Compound	Space group	System	measured	Method	Remark	Highest-frequency Γ mode without LO–TO splitting [cm⁻¹]
Hf1 Mn1 Sb2	No. 164	-	-	PET-OMat-S (machine-learned potential)	without LO-TO splitting	207
C3 Ga4	No. 166	-	-	SevenNet-0 (machine-learned potential)	without LO-TO splitting	635
CuHfO3	R-3	-	-	MACE-MPA-0 (machine-learned potential)	without LO-TO splitting	590
Al3 Ni4 W1	No. 139	-	-	PBEsol	without LO-TO splitting	372
C1 Cl2 Se4	No. 33	-	-	PET-OMat-S+D3(BJ) (machine-learned potential)	without LO-TO splitting	897
La6Zn4CdSi	Cmmm	-	-	PBEsol	without LO-TO splitting	234
Ge1 Pb4 S2 Se3	No. 166	-	-	PET-OMat-S (machine-learned potential)	without LO-TO splitting	221
C10H18Br2N4S2Sn	No. 2	under an applied pressure of 0.5 GPa	-	PET-OMat-S+D3(BJ) (machine-learned potential)	without LO-TO splitting	3272
Cu1 O1 Y3	No. 127	-	-	PBEsol	without LO-TO splitting	389
As1 Br2 Cl1 Pb3	No. 123	-	-	PET-OMat-S (machine-learned potential)	without LO-TO splitting	91
CO2	P42/mnm	at 1.5 GPa	CO2 (alpha-CO2 (cubic), Pa-3): highest zone-centre phonon 2344 cm⁻¹ (film, 65 K, infrared transmission spectroscopy)	PBEsol+D3	without LO-TO splitting	2365
Cd1 Cs1 Ga1 P2	No. 12	-	-	PET-MAD-S 1.6 (machine-learned potential)	without LO-TO splitting	367
Y2Sc2BiS3	Cmmm	-	-	PET-MAD-S 1.6 (machine-learned potential)	without LO-TO splitting	318
TaWCo6	Pmm2	-	-	EAM (force field)	without LO-TO splitting	307
montroydite (HgO)	-	under uniaxial strain of -1.5% in the [100] direction	-	PBEsol+D3(BJ)	doubtful: it relaxed to a cell whose proportions differ from the given one's by over 8%; without LO-TO splitting	459
Cs2 Lu1 S4 Sc1	No. 166	-	-	PBEsol	without LO-TO splitting	332